With DD-r2SCANH, we obtain for hexagonal dilithium peroxide [P63/mmc] (uniaxial strain ε = -1.5% along [1-100]) an onset of strong absorption (10 per μm) of 7.482 eV, a reflectance at 589 nm of 4.942 %, a refractive index at 589 nm of 1.572, an extinction coefficient at 589 nm of 0.000, a refractive index at 193 nm of 1.748 and an extinction coefficient at 193 nm of 0.001.
With DFT-HSE06, we obtain for Mo2CrTiN4 [P-3m1] a bulk modulus of 335 GPa.
With rMS-RPBEl, we obtain for In2BiSe [R-3m] a volume of 28.1 Å³/atom.
Calculations on Zr2IrCo [R-3m] with MACE-MPA-0 (machine-learned potential) yield a bulk modulus of 159 GPa.
Calculations on MnCoAs3 [Cmmm] with optPBE-vdW yield a density of states within about 0.2 eV of the Fermi level of 0.546 states/eV per atom, a spin polarisation near the Fermi level of -32.53 % and a largest spin moment on one atom of 3.146 μB.
Calculations on Rb3IrH6 [Fm-3m] (at 3 GPa) with DFT-r2SCAN yield an onset of strong absorption (10 per μm) of 4.970 eV, a reflectance at 589 nm of 10.48 %, a refractive index at 589 nm of 1.957, an extinction coefficient at 589 nm of 0.000, a refractive index at 193 nm of 1.795 and an extinction coefficient at 193 nm of 1.088.
When C4H10Cl2N6O4Zn (P21/c) at ambient pressure is measured, the volume is 10.23 Å³/atom (diffraction). Calculations on C4H10Cl2N6O4Zn [P21/c] (under an applied pressure of 2 GPa) with DFT-PBEsol yield a volume of 9.4 Å³/atom.
Calculations on ZnIrF6 [R-3] with DFT-PBEsol yield a density of states within about 0.2 eV of the Fermi level of 0.846 states/eV per atom, a spin polarisation near the Fermi level of -97.03 %, a shear modulus (Hill average) of 22.95 GPa, a Young's modulus (Hill average) of 56.08 GPa, an elastic constant C11 of 54.10 GPa and an elastic constant C12 of 6.37 GPa.
With HSE12s, we obtain for plutonium dodecaboride [Fm-3m] a calculated band gap of 0.00 eV.
With DFT-r2SCAN, we obtain for sodium monoxide [Pnma] a median energy of the optical transitions of 7.585 eV.
Calculations on C10H15N3S8 [P1] with HSE06+D3 (remark: doubtful) yield a mean electron effective mass of 3.07 m_e.
With HSE06+D3(BJ), we obtain for C18H16S2 [P21/c] a mean electron effective mass of 2.66 m_e.
Calculations on V3Pd2Pt [P4/mmm] (uniaxial strain ε = +2.4% along [110]) with DFT-HSE06 yield a density of states within about 0.2 eV of the Fermi level of 0.540 states/eV per atom, an energy relative to the unstrained cell of 3.826 meV/atom and a uniaxial stress, positive in tension of 3.829 GPa.
With r2SCANh, we obtain for Sn4SO7 [R3] (+4.5% shear deformation between [0001] and [1-100]) a calculated smallest direct gap of 1.661 eV.
Calculations on AlHf2NbO8 [I-4m2] (-0.8% biaxial strain parallel to (001)) with DFT-HSE06 yield an onset of strong absorption (10 per μm) of 5.656 eV, a reflectance at 589 nm of 11.00 %, a refractive index at 589 nm of 1.992, an extinction coefficient at 589 nm of 0.000, a refractive index at 193 nm of 2.494 and an extinction coefficient at 193 nm of 0.383.
With DFT-r2SCAN, we obtain for Cs2Ag2ZrSe4 [P1] a mean electron effective mass of 1.23 m_e.
Calculations on TiTe3Se [Ama2] (lattice fixed to that of HfTe3Se) with DFT-HSE06 yield a density of states within about 0.2 eV of the Fermi level of 0.097 states/eV per atom.
Calculations on Sr3LiPd3 [Cmcm] (+1.8% shear deformation between [010] and [100]) with DFT-PBEsol yield a calculated band gap of 0.00 eV.
With r2SCAN0, we obtain for VGaF3 [Pm-3m] (-2% biaxial strain parallel to (001)) a largest spin moment on one atom of 2.399 μB, an energy relative to the unstrained cell of 7.254 meV/atom and a mean in-plane stress, positive in tension of -4.365 GPa.
With MACE-MPA-0 (machine-learned potential), we obtain for PbSn2S3 [P-3m1] a volume of 25.8 Å³/atom.
With DFT-PBEsol, we obtain for Co2SeS [P-3m1] a density of states within about 0.4 eV of the Fermi level of 0.916 states/eV per atom.
Calculations on In3Te2 [R-3m] (at 1 GPa) with WC yield a density of states within about 0.2 eV of the Fermi level of 0.345 states/eV per atom.
With MS-PBEl, we obtain for YScAu2Pb2 [P3m1] a volume of 23.7 Å³/atom.
Calculations on Ca2Fe2N3 [C2/m] with PBEsol+DMFT yield a largest lasting moment of a d shell in the paramagnet of 1.100 μB, a largest instantaneous moment of a d shell of 2.197 μB and a mass enhancement of the quasiparticles of 2.219.